{"compound": "AuPd", "space_group": "P-6m2, hexagonal", "method": "PET-OMat-S (machine-learned potential)", "volume per atom [Å³/atom]": 16.6}
{"compound": "MoWSe4", "space_group": "P-6m2, hexagonal", "method": "B3LYP", "theoretical E_gap [eV]": 1.74, "experiment": "Mo0.5W0.5Se2 (monolayer, P63/mmc): optical gap 1.65 eV (monolayer, 12 K, photoluminescence)"}
{"compound": "ScEr", "space_group": "P-6m2, hexagonal", "method": "DFT-PBEsol", "magnetic moment [μ_B/atom]": 0.94}
{"compound": "SiSSe", "system": "two-dimensional crystal, two layers, turned 180°, Se over Si", "method": "r²SCAN+D3(BJ)", "remark": "doubtful", "electron affinity [eV]": 5.55}
{"compound": "BP", "system": "two-dimensional crystal", "method": "revTPSS", "ionisation energy [eV]": 5.13}
{"compound": "MoVSSeTe2", "space_group": "P3m1, trigonal", "system": "1 + 1 superlattice", "method": "DFT-HSE06", "magnetic moment [μ_B/atom]": 0.17}
{"compound": "Ga3SbPAs", "space_group": "Pm, monoclinic", "system": "2 + 2 superlattice", "method": "PET-OMat-S (machine-learned potential)", "heat of formation [eV/atom]": -0.26}
{"compound": "ZrTiGe2", "space_group": "Pmn21", "method": "DFT-PBE", "crystal density [g/cm3]": 6.691, "mean NN distance [Å]": 2.656, "a-axis lattice constant [Å]": 3.860, "length of lattice vector b [Å]": 6.900, "cell parameter along the c axis [Å]": 5.299, "average distance from Ge to its 9 nearest neighbors [Å]": 2.745}
{"compound": "BiAgBa", "space_group": "P6_3/mmc, hexagonal", "method": "DFT-PBEsol", "compression modulus [GPa]": 40}
{"compound": "ZrTe2", "system": "two-dimensional crystal, two layers, parallel, Te over Zr", "method": "PBE+D3(BJ)", "a-axis lattice constant [Å]": 3.881, "mean NN distance [Å]": 2.894, "thickness t measured between outermost atomic centres [Å]": 10.56, "distance between the centres of the two layers [Å]": 6.887}
{"compound": "GaAlIn2P4", "space_group": "Pm, monoclinic", "system": "1 + 1 superlattice", "method": "HSE06@PBE", "theoretical E_gap [eV]": 1.59, "experiment": "Al0.25Ga0.25In0.5P (alloy, F-43m): band gap 2.25 eV (disordered alloy, at direct-indirect crossover composition)"}
{"compound": "Ge2NbSiC2Sn2", "space_group": "P3m1, trigonal", "system": "1 + 1 superlattice", "method": "DFT-PBEsol", "crystal density [g/cm3]": 5.852, "mean NN distance [Å]": 2.152, "a-axis lattice constant [Å]": 3.624, "cell parameter along the c axis [Å]": 13.16, "⟨dNN⟩ for Si [Å]": 1.875, "⟨dNN⟩ for Nb [Å]": 2.075}
{"compound": "MoS2", "system": "two-dimensional crystal", "method": "WC", "ionisation energy [eV]": 5.99}
{"compound": "GaInSe2", "system": "two-dimensional crystal, two layers, turned 180°, Se over In", "method": "PBE0@PBE", "remark": "doubtful", "ionisation energy [eV]": 6.45}
{"compound": "BiSbSTe2", "system": "sheet, two layers, parallel, Te over Te", "method": "r²SCAN+D4", "theoretical E_gap [eV]": 0.88}
{"compound": "MoN", "space_group": "P63/mmc", "method": "optB88-vdW", "theoretical E_gap [eV]": 0.00, "experiment": "MoN (hexagonal, ordered, P63mc): band gap 0 eV (a metal, no gap)"}
{"compound": "SnS2", "system": "two-dimensional crystal", "method": "PBE+D3(BJ)", "electron affinity [eV]": 5.17}
{"compound": "TaS2", "system": "sheet", "method": "PBE+D3(BJ)", "mean density of states in a window of roughly ±0.2 eV centred on EF [states/eV per atom]": 0.742}
{"compound": "Zn2NiPt", "space_group": "Pmmm, orthorhombic", "method": "DFT-r2SCAN", "heat of formation [eV/atom]": -0.43}
{"compound": "Co", "space_group": "Fm-3m, cubic", "method": "rSCAN", "mean density of states in a window of roughly ±0.4 eV centred on EF [states/eV per atom]": 0.746, "electron spin polarization in an energy window around EF [%]": -66.03, "maximum atom-resolved spin moment [Bohr magnetons]": 1.887, "experiment": "Co (cubic close-packed (fcc), nanocrystalline, Fm-3m): ordered moment 1.8 μB (film, 21.6 nm, for Co, 300 K, SQUID magnetometry)"}
{"compound": "NbSiC2", "space_group": "P63mc", "method": "WC", "remark": "doubtful: it includes the strain energy of another functional's geometry", "heat of formation [eV/atom]": 0.10}
{"compound": "Bi2Te3", "system": "two-dimensional crystal, two layers, parallel, Te over a deeper Te", "method": "DFT (LDA)", "bilayer E_bind per unit area [J/m^2]": 0.308}
{"compound": "Ta3Ti3BSi2", "space_group": "P-62m", "system": "1 + 1 superlattice", "method": "DFT (LDA)", "remark": "doubtful: it includes the strain energy of another functional's geometry", "heat of formation [eV/atom]": -0.57}
{"compound": "CuPt-ordered In2AsSb", "space_group": "R3m, rhombohedral", "method": "LDA+SOC", "mean density of states in a window of roughly ±0.4 eV centred on EF [states/eV per atom]": 0.077}
{"compound": "Ga3In3P5As", "space_group": "Cm, monoclinic", "system": "2 + 2 superlattice", "method": "r²SCAN0", "theoretical E_gap [eV]": 2.44}
{"compound": "AsSbSe2Te", "system": "two-dimensional crystal, two layers, parallel, Se over Se", "method": "HSE03", "remark": "doubtful", "electron affinity [eV]": 4.67}
{"compound": "SnTaSrBaO6", "space_group": "P4/mmm, tetragonal", "system": "2 + 2 superlattice", "method": "SCAN", "remark": "doubtful: it includes the strain energy of another functional's geometry", "heat of formation [eV/atom]": -2.83}
{"compound": "TiZrCl8", "space_group": "P2, monoclinic", "system": "1 + 1 superlattice", "method": "DFT-HSE06", "theoretical E_gap [eV]": 3.70}
{"compound": "WS2", "system": "two-dimensional crystal, two layers, parallel, S over a hollow", "method": "r²SCAN+rVV10", "remark": "doubtful", "electron affinity [eV]": 3.96}
{"compound": "PtSSe", "system": "sheet", "method": "PBE+D3(BJ)", "remark": "doubtful", "ionisation energy [eV]": 5.61}
{"compound": "PtSe2", "system": "two-dimensional crystal, two layers, parallel, Se over Se", "method": "WC", "electron affinity [eV]": 4.51}
{"compound": "BiSn2Ni3Sb", "space_group": "Cm, monoclinic", "system": "1 + 1 superlattice", "method": "DFT-r2SCAN", "theoretical E_gap [eV]": 0.00}